Calculated properties

With r2SCAN+D3(BJ), we obtain for a 2D slab of ZrSnSe4 (space group C2/m, no. 12) (2 layers) (remark: doubtful) a vacuum work function of 6.16 eV. Calculations on W (space group Im-3m) with r2SCAN meta-GGA yield a N(E) within ~0.4 eV of EF of 0.417 states/eV per atom. With DFT-LDA, we obtain for the (100) facet of ZnAl (space group P4/nmm, no. 129) (4.2 Å film) (remark: doubtful: it includes the strain energy of another functional's geometry) a specific surface energy of 1.18 J/m². With r2SCAN meta-GGA, we obtain for a neutral vacant tantalum site (site 2 of 2) in TiAlTa2C4 (space group P2/m, no. 10) (32-atom cell, from the pure elements) a formation energy E_f of 7.03 eV. Calculations on rock-salt LaSe (space group Fm-3m) with r2SCAN+D3(BJ)-ATM yield a cell volume per atom of 28.1 Å³ per atom. When LaSe (Fm-3m) is measured, the volume is 27.82 Å³/atom (diffraction). With SCAN+rVV10, we obtain for the (11-20) facet of CsSrBr3 (space group R3c, no. 161) (8.4 Å film) an EA of 1.97 eV. With HSE06 hybrid DFT, we obtain for antimony on the cadmium site in stannite-type Cu2CdSnTe4 (1 in 5) a calculated max. energy gap near EF of 0.963 eV and a calculated HOMO-LUMO energy gap ΔEHL of 0.000 eV. Calculations on zinc on the molybdenum site in alpha-MoB2 (space group P6/mmm, no. 191) (1 in 8) with GGA-PBEsol yield a N(E) within ~0.4 eV of EF of 0.425 states/eV per atom. Calculations on Al2SnSe (space group I-42d, no. 122) with r2SCAN meta-GGA yield a stiffness matrix element C44 of 35.89 GPa, a νH of 0.272, a longitudinal wave velocity of the polycrystalline aggregate of 4.811 km/s, a transverse acoustic velocity vT in polycrystalline form of 2.691 km/s and an elastic Debye temperature θD of 297.9 K. Calculations on a (101) thin film of TiHg (about 14 Å thick) with WC (remark: doubtful) yield a vacuum work function of 3.57 eV. With PET-MAD-S 1.6 (machine-learned potential), we obtain for a neutral Zr vacancy in Zr2V3Ir (space group P63/mmc) (36-atom cell, from the pure elements) a formation energy E_f of 4.08 eV. With r2SCAN meta-GGA, we obtain for the (100) surface of ScB4 (space group P4/mbm) (13.8 Å film) a specific surface energy of 2.56 J/m². With HSE06 hybrid DFT, we obtain for Ni6In2SnSb (space group P-6m2, no. 187) a calculated energy gap of 0.00 eV. Calculations on gallium on the germanium site (site 3 of 4) in SnGe2Si4 (space group P1, no. 1) (1 in 8) with optB88-vdW yield a N(E) within ~0.4 eV of EF of 0.091 states/eV per atom. With B1WC, we obtain for indium on the tin site in Ba3HfSn2O9 (space group P-3m1, no. 164) (1 in 6) (remark: doubtful) a total spin moment ms of the cell of 0.249 μ_B and a maximum local spin moment of 0.016 μ_B. With HSE06 hybrid DFT, we obtain for the (10-10) facet of Ti6In2N (space group P-3m1, no. 164) (15.3 Å film) (remark: doubtful: it includes the strain energy of another functional's geometry) a specific surface energy of 1.73 J/m². Calculations on a neutral Ni vacancy (site 2 of 2) in Ni6CuGe (space group P-6m2) (24-atom cell, from the pure elements) with r2SCAN meta-GGA (remark: doubtful: it includes the strain energy of another functional's geometry) yield a formation energy E_f of 1.06 eV. With N12, we obtain for zinc on the gallium site (5-fold site) in La2Cu4Ga3Sn (space group C222, no. 21) (1 in 9) (remark: doubtful: it includes the strain energy of another functional's geometry) a substitution energy of 0.84 eV. With HSE06 hybrid DFT, we obtain for Y5ScN6 (space group C2/m, no. 12) a calculated max. energy gap near EF of 1.051 eV and a calculated HOMO-LUMO energy gap ΔEHL of 1.051 eV. With HSE06 hybrid DFT, we obtain for the (110) surface of LaScZn2 (space group P4/mmm) (9.7 Å film) (remark: doubtful: it includes the strain energy of another functional's geometry) a specific surface energy of 1.01 J/m². With GGA-PBEsol, we obtain for a (101) thin film of Sr3Co2O4Cl2 (about 8 Å thick) a calculated energy gap of 0.00 eV. Calculations on a (010) film of Co5Pt6Cu (about 11 Å thick ({110} on the underlying tetragonal axes)) with r2SCAN meta-GGA yield a vacuum work function of 5.06 eV. With HSE06 hybrid DFT, we obtain for a neutral Co-on-La antisite in LaCoNi (space group P-6m2) (24-atom cell, from the pure elements) (remark: doubtful: it includes the strain energy of another functional's geometry) a formation energy E_f of -4.13 eV. Calculations on Co substituting for Ni in Ni3In (space group P63/mmc) (1 in 18) with HSE06 hybrid DFT (remark: doubtful: it includes the strain energy of another functional's geometry) yield a substitution energy of 0.18 eV. With HSE06 hybrid DFT, we obtain for germanium on the indium site in Y6RuIn2 (space group P31m, no. 157) (1 in 6) (remark: doubtful: the cells may differ in a second way, such as a distortion that only some of them made, so their differences needn't come from the stated change) a N(E) within ~0.4 eV of EF of 0.770 states/eV per atom. With GGA-PBEsol, we obtain for zinc on the aluminum site in LuAuAl (space group P31m, no. 157) (1 in 9) a substitution energy of 0.45 eV. Calculations on SrRuGa (space group P4/nmm, no. 129) with MACE-MPA-0 (machine-learned potential) yield a bulk modulus B of 24 GPa. Calculations on Mn2RuC6N6 (space group P-31m) with PBEsol+DMFT yield a largest paramagnetic-state d-shell local moment at long times of 4.794 μ_B and a largest equal-time local magnetic moment of any d shell of 4.816 μ_B. With HSE06 hybrid DFT, we obtain for RbKAg2Te2 (space group P-3m1) a calculated lowest direct bandgap of 1.289 eV and a directionally averaged hole effective mass (harmonic mean) of 0.214 m_0. Calculations on the (110) facet of PbSnO3 (space group C2/m, no. 12) (12.7 Å film) with HSE06 hybrid DFT yield a calculated energy gap of 3.14 eV. As measured, bulk PbSnO3 (Fd-3m) has a band gap of 2.8 eV (powder, UV-vis diffuse reflectance). With r2SCAN+D3(BJ), we obtain for a 2D slab of TiTe (space group P4/nmm, no. 129) (1 layer) an E_f of -0.67 eV/atom. With SevenNet-0+D3(BJ) (machine-learned potential), we obtain for Sr2Ag2ZrSe3S2 (space group C2/m, no. 12) a Voigt–Reuss–Hill shear modulus of 20.47 GPa, a Young's modulus E in the Hill approximation of 54.88 GPa, a max. Γ phonon freq. (computed cell) of 282.8 cm⁻¹, an energy of mixing ΔE_mix (reference states: Sr2Ag2ZrS5 and Sr2Ag2ZrSe5, both in space group C2/m) of -2.597 meV per atom, a νH of 0.341 and a longitudinal wave velocity of the polycrystalline aggregate of 3.919 km/s.